First-principles data

A free-standing 2D crystal of HfSeTe (+2.4% biaxial strain in its plane) was studied in PBE (remark: without LO-TO splitting), where its highest zone-center phonon equals 193 cm⁻¹.
Within LDA, rock-salt PbTe (space group Fm-3m) (remark: without LO-TO splitting) is found to have a highest zone-center phonon of 50 cm⁻¹. When PbTe (Fm-3m) is measured, the highest zone-centre phonon is 31.69 cm⁻¹ (300 K, zone-centre TO phonon).
Within PET-MAD-S 1.6 (machine-learned potential), CsCl-type NiAl (-0.8% biaxial strain in the (110) plane) (remark: without LO-TO splitting) is found to have a highest zone-center phonon of 319 cm⁻¹.
Cd3Zn3C2Te2 (space group Cmm2) was studied in PET-OMAD-S (machine-learned potential) (remark: without LO-TO splitting), where its highest zone-center phonon equals 666 cm⁻¹.
GeSiO4 (space group Cmmm) was studied in PBE (remark: without LO-TO splitting), where its highest zone-center phonon equals 853 cm⁻¹.
Within MACE-MPA-0 (machine-learned potential), CuAlSi2O6 (space group C2/c) (remark: without LO-TO splitting) is found to have a highest zone-center phonon of 1123 cm⁻¹.
SrCaZr2O6 (space group P4/mmm) was studied in PBEsol (remark: without LO-TO splitting), where its highest zone-center phonon equals 802 cm⁻¹.
GaAlN2 (space group R3m) (+6.75% shear strain between [11-20] and [1-100]) was studied in PBEsol+D3(BJ) (remark: without LO-TO splitting), where its highest zone-center phonon equals 730 cm⁻¹.